DFT results

Compound & Space group & System & Theory & Remark & Result & expt. \\
\hline
V$_2$PbO$_6$ & C2/m & - & r2SCANh & - & computed bandgap 3.00 eV & V2PbO6 (Pnma): band gap 2.6 eV \\
BeSiS$_3$ & P$\bar{4}$2m & - & G0W0 from r2SCAN & - & minimum direct gap from r²SCAN-based G₀W₀ 4.85 eV; energy of the minimum direct gap above E$_g$ in r²SCAN-based G₀W₀ 0.70 eV & - \\
chalcopyrite GaCuS$_2$ & I$\bar{4}$2d & - & HSEsol & - & E$_f$ -0.76 eV/atom & - \\
WAs2Te2 & P3m1 & - & r2SCAN+rVV10 & - & G 21 GPa; E 53 GPa & - \\
Na2NiC6 & P4/mmm & - & HSE06 & - & computed bandgap 2.98 eV & - \\
BiS$_2$ & C2/m & - & r2SCAN+rVV10 & - & G 12 GPa; E 31 GPa & - \\
W2Si3As3S4 & P-6 & - & r2SCAN+D4 & - & formation energy with respect to competing phases 23 meV per atom & - \\
MoNaO$_2$ & P6$_3$/mmc & temperature: 300 & Boltzmann equation in r2SCAN+U & - & mean fractional phonon linewidth ⟨Γ/ω⟩ at T = 300 K from r²SCAN+U 1.4 %; wave-like tunneling fraction of the lattice thermal conductivity at 300 K from the Boltzmann transport equation with r2SCAN+U 1.18 % & - \\
t-ZrO$_2$ & - & - & r2SCAN & - & computed bandgap 4.60 eV & band gap 5.8 eV (tetragonal) \\
BeMgC & R3m & - & vdW-DF3-opt2 & - & volume per atom 10.5 Å³/atom & - \\
Zn$_2$CdSb$_3$ & Pbca & - & r2SCAN & - & E$_f$ -0.07 eV/atom & - \\
TaSe$_5$ & Cmcm & - & r2SCAN+rVV10 & - & D$_{calc}$ 6.42 g/cm^3; formation energy with respect to competing phases 74 meV per atom; cohesive energy E$_c$ 4.08 eV/atom; DOS at the Fermi level 0.24 per eV per atom & - \\
Mg$_2$AsI$_6$Br & P$\bar{3}$ & - & HSE06 & - & E$_f$ -0.87 eV/atom & - \\
ordered SnTe$_{0.8}$Se$_{0.2}$ & I4/m & - & r2SCAN+rVV10 & - & volume per atom 30.7 Å³/atom & - \\
Mg3Al13O2 & P-3m1 & - & r2SCAN & - & formation energy with respect to competing phases 64 meV per atom; DOS at the Fermi level 0.30 per eV per atom & - \\
Be$_2$SiTe$_4$ & I$\bar{4}$ & (213)-oriented surface & r2SCAN+rVV10 & may be polar & surface energy 0.64 J m⁻² & - \\
Nb$_3$AlO$_6$ & P6$_3$22 & - & DD-RSH-CAM with spin-orbit coupling & - & computed bandgap 2.12 eV & - \\
NbZr$_2$C$_3$ & P6$_3$/mmc & - & r2SCAN & - & E$_f$ -0.86 eV/atom & - \\
W$_3$Y$_2$O$_{12}$ & P$\bar{1}$ & - & r2SCAN & - & E$_f$ -2.85 eV/atom & W3Y2O12 (Pbcn): formation enthalpy -4740 kJ/mol \\
MoWSrO$_7$ & P2$_1$/c & - & r2SCAN & - & bulk elastic modulus 30 GPa & - \\
CuLiS & R$\bar{3}$m & - & HSE06 & - & computed bandgap 2.46 eV & CuLiS (phase not stated): optical gap 2.0 eV (indirect transition assumed, sputtered film, optical transmission and reflection) \\
beta-In$_2$Se$_3$ & R$\bar{3}$m & - & r2SCAN+rVV10 & - & bulk elastic modulus 37 GPa & In2Se3 (beta' (monoclinic, layered), C2/m): bulk modulus 41.7 GPa (powder, synchrotron XRD in diamond anvil cell) \\
HgAg$_2$SiTe$_4$ & I$\bar{4}$ & - & HSE06 & - & computed E$_g$^dir 1.12 eV & - \\
Sc$_4$Lu$_2$SiS$_5$ & Cmcm & (110)-oriented surface & r2SCAN & - & E$_{vac}$ − E$_F$ 2.82 eV & - \\
Zr4Mo3Re3Tc2 & Pm & - & r2SCAN & - & volume per atom 17.6 Å³/atom & - \\
Be$_2$GeS$_4$ & I$\bar{4}$2m & - & r2SCAN & - & bulk elastic modulus 64 GPa & - \\
Zr4In2N & I41/amd & - & r2SCAN & - & net magnetization 0.00 μB per atom & - \\
OsRuRe & Ama2 & - & r2SCAN & - & E$_f$ -0.08 eV/atom & - \\
SnSr$_3$I$_2$ & Fddd & - & r2SCAN+rVV10 & - & E$_f$ -1.34 eV/atom & - \\
Ga$_3$Mo$_2$Ta$_7$ & P4$_2$/mmc & (113)-oriented surface & r2SCAN & - & surface energy 2.29 J m⁻² & - \\
PdMgS$_2$ & C2/m & - & LDA & - & E$_f$ -0.87 eV/atom & - \\
Ba$_{15}$O$_{14}$ & Fmmm & - & optB86b-vdW & - & D$_{calc}$ 5.99 g/cm^3; formation energy with respect to competing phases 17 meV per atom; DOS at the Fermi level 0.16 per eV per atom & - \\